First-principles data

formula  symmetry  case  experiment  theory  remark  result
ordered BaSn0.75Ge2.25  #8  uniaxial [001] strain of -0.8%  -  r2SCAN meta-GGA  -  volume per atom 27 Å³ per atom
NbMnIn  P63/mmc  -  -  MACE-MPA-0 (machine-learned potential)  -  volume per atom 18 Å³ per atom
CeNI  -  2D sheet  -  MACE-MPA-0 (machine-learned potential)  -  average two-dimensional elastic modulus E_2D 105.0 N/m
Na2LiRhH6  #164  -  -  r2SCAN meta-GGA  without LO-TO splitting  highest-frequency Γ mode without LO–TO splitting 1902 cm^-1
ZrZnPbAl  #47  -  -  r2SCAN meta-GGA  -  bulk modulus K 89 GPa
Ag2PdAl3  #156  -  -  EAM (force field)  doubtful: it relaxed to a cell whose proportions differ from the given one's by over 8%  Hill-averaged shear modulus G_H 32.73 GPa; Hill-averaged Young's modulus 89.48 GPa; elastic modulus C11 175.7 GPa; elastic modulus C12 100.3 GPa; elastic modulus C13 73.77 GPa; elastic modulus C33 166.9 GPa
CsGeBiI6  #149  -  -  HSE06 hybrid DFT  -  calculated band gap E_g 3.1 eV
TaIrCu4  #216  -  -  optB88-vdW  -  E_f -0.1 eV per atom
Pt4NiGa  #65  spin-unpolarized  -  DFT (PBEsol)  -  calculated band gap E_g 0.0 eV
zinc-blende copper(I) chloride  -  -  band gap = 3.4 eV (4 K)  GW (G0W0 from PBE)  -  calculated band gap E_g 1.3 eV
Sc2CuInO5  P3m1  -  -  revTPSS  doubtful: it includes the strain energy of another functional's geometry  E_f -2.2 eV per atom
Cd4GeSiO8  #10  under biaxial strain of +1.6% in the (010) plane  -  r2SCAN meta-GGA  -  calculated E_g^dir 1.146 eV